Computed values

Crystal & Space group & System & experiment & Functional & Vacuum work function [eV] \\
\hline
CaInAl$_{2}$As & P3m1 & (11-20)-oriented surface, 8.8 Å film & - & DFT-PBE & 3.42 \\
AlCu & R-3m & (10-10)-oriented surface, 4.0 Å film & - & DFT-PBE & 4.44 \\
ZrTiInN & P-6m2 & (11-20) surface, 8.0 Å film & - & DFT-r2SCAN & 3.38 \\
RuCuAl$_{4}$ & I422 & (1 0 0)-oriented surface, 8.9 Å film & - & DFT-PBEsol & 4.34 \\
MgCdZnO3 & P21/m & (100) surface, 5.5 Å film & - & DFT-r2SCAN & 4.02 \\
Fe$_{4}$Ni & - & (001) surface slab, about 7 Å thick, with Mn for the outermost Fe & - & DFT-PBE & 3.69 \\
1T-TaS2 & P-3m1 & sheet, 3 layers & TaS2 (P-3m1): work function = 5.2 eV & optB88-vdW & 5.26 \\
VTaC2 & - & (11-20) film, about 9 Å thick ({110} on the underlying cubic axes) & - & DFT-PBEsol & 4.20 \\
W$_{3}$GeSi$_{5}$ & Fmm2 & (0 1 0)-oriented surface, 20.7 Å film & - & DFT-PBE & 4.33 \\
TaInS$_{2}$ & P-6m2 & (11-20)-oriented surface, 8.3 Å film & - & DFT-PBE & 4.15 \\
Na$_{2}$Au & I4/mcm & (1 0 1)-oriented surface, 11.0 Å film & - & DFT-PBEsol & 2.86 \\
RhPd & - & (110) surface slab, about 8 Å thick ({100} on the underlying cubic axes), with Fe for the outermost Pd & - & DFT-PBE & 4.75 \\
C49 titanium disilicide & - & (1 0 0)-oriented surface, 7.0 Å film & TiSi2 (Fddd): work function = 3.95 eV & DFT-r2SCAN & 4.35 \\
NaTl-type LiCd & - & (1 1 1)-oriented surface, 7.8 Å film & - & DFT-PBE & 2.99 \\
AgCuAl$_{2}$ & P4mm & (1 1 0)-oriented surface, 6.0 Å film & - & DFT-PBE & 4.38 \\
W$_{3}$Ge$_{2}$Si$_{4}$ & C2/m & (0 0 1)-oriented surface, 4.5 Å film & - & rSCAN & 4.91 \\
TiSn$_{2}$Se$_{6}$ & C2/m & 2D form, 2 layers & - & DFT (LDA) & 5.83 \\
gallium selenide & P6$_{3}$/mmc & (10-10)-oriented surface, 6.5 Å film & GaSe (P-6m2): work function = 5.2 eV (ultraviolet photoemission in ultrahigh vacuum) & DFT-PBE & 4.74 \\
B2 MgAg & - & (1 1 0)-oriented surface, 11.6 Å film & - & PBEsol+D3 & 4.14 \\
TiTaAl$_{6}$ & C2/m & (0 1 0)-oriented surface, 3.8 Å film & - & DFT-PBE & 3.90 \\
TiNbSi$_{4}$ & Amm2 & (0 1 0)-oriented surface, 7.0 Å film & - & DFT-PBEsol & 4.61 \\
iron monoboride & Pnma & (0 0 1)-oriented surface, 5.9 Å film & FeB (Pnma): work function = 3.6 eV & DFT-PBEsol & 4.83 \\
Mn$_{2}$NiAuSb$_{2}$ & R3m & (11-20)-oriented surface, 6.4 Å film & - & DFT-PBEsol & 4.53 \\
La$_{3}$Pb$_{7}$ & Cmmm & (1 0 0)-oriented surface, 9.5 Å film & - & DFT-r2SCAN & 3.49 \\